BaZnS₂O₈ (R3̄) by MACE-MPA-0 (machine-learned potential) -> atomic volume 13 Å³ per atom
AlP₃ (R3̄m) by PET-MAD-S 1.6 (machine-learned potential) -> atomic volume 17 Å³ per atom
InAlSb₂ (P3m1) by PET-MAD-S 1.6 (machine-learned potential) -> atomic volume 32 Å³ per atom
Ti₃Mo₂Si₂C₇ (R3m), -1.5% biaxial strain in the (0001) plane by PBEsol -> atomic volume 12 Å³ per atom
Ba₂SrNa (P4mm) by PBEsol -> atomic volume 52 Å³ per atom
α-ThSi2-type LaGe2 (I41/amd), +0.5% uniaxial strain along [001] by PBEsol -> atomic volume 23 Å³ per atom
B₄PAsSb₂ (Amm2) by r2SCAN -> atomic volume 15 Å³ per atom
WMo3Se8 (P-6m2), +1.5% uniaxial strain along [11-20] by vdW-DF-cx -> atomic volume 20 Å³ per atom
PtCd3 (C2/m) by PBEsol -> atomic volume 18 Å³ per atom
TiSiC₂ (R3m), at 1.5 GPa by WC -> atomic volume 12 Å³ per atom
InAlBP₃ (Pmn2₁) by PBEsol -> atomic volume 18 Å³ per atom
Bi₄S₃SeTe₂ (R3m) by r²SCAN+D3(BJ) -> atomic volume 29 Å³ per atom
W₂S₃Te (P3m1), +2% uniaxial strain along [11-20] by rVV10 -> atomic volume 21 Å³ per atom
ScGaAlN3 (P3m1), +0.5% uniaxial strain along [1-100] by PBEsol -> atomic volume 10 Å³ per atom
HfPtZn (Cmcm) by PBEsol -> atomic volume 17 Å³ per atom
rutile WO2 (P42/mnm) by r2SCAN -> atomic volume 11 Å³ per atom [measured: WO2 (P21/c): volume = 11.09 Å³/atom (diffraction)]
HfZrNi4Cu6 (Immm) by PBEsol -> atomic volume 13 Å³ per atom
LaHF₂ (R3m) by PET-MAD-S 1.6+D3(BJ) (machine-learned potential) (remark: doubtful: it relaxed to a cell whose proportions differ from the given one's by over 8%) -> atomic volume 12 Å³ per atom
BaMnAs (P4/nmm) by r²SCAN+D3(BJ) (remark: doubtful: it relaxed to a cell whose proportions differ from the given one's by over 8%) -> atomic volume 30 Å³ per atom
BaRhGeSi₂ (I4mm) by PBEsol -> atomic volume 19 Å³ per atom
Sn2PtSe6 (P-31m), +0.75% biaxial strain in the (0001) plane by LDA -> atomic volume 23 Å³ per atom
LiKAl₂S₄ (I4̄) by PBEsol -> atomic volume 22 Å³ per atom
Al₂CO (P4̄m2) by PBEsol -> atomic volume 11 Å³ per atom
Sc₂AsTe (P6₃/mmc), -2% biaxial strain in the (0001) plane by TM -> atomic volume 22 Å³ per atom
TiPdNiAl (F4̄3m) by OFR2 -> atomic volume 14 Å³ per atom
MoRuIrO₆ (P3m1), +1% biaxial strain in the (0001) plane by HSE12s -> atomic volume 10 Å³ per atom
Mg3CdO4 (R-3m) by LDA -> atomic volume 10 Å³ per atom
In₂PbBr₂I₂ (C2/m), +0.8% biaxial strain in the (100) plane by r2SCAN -> atomic volume 39 Å³ per atom
ε-InSe (P-6m2), at 2 GPa by rev-vdW-DF2 -> atomic volume 28 Å³ per atom
chalcopyrite CuGaSe₂, +0.5% biaxial strain in the (100) plane by r2SCAN -> atomic volume 22 Å³ per atom [measured: unstrained CuGaSe2 (I-42d): volume = 21.76 Å³/atom (293 K, diffraction)]
GaAl5Sb6 (P-4m2) by r2SCAN -> atomic volume 29 Å³ per atom
TaAgZn₂ (P4mm) by vdW-DF2 -> atomic volume 18 Å³ per atom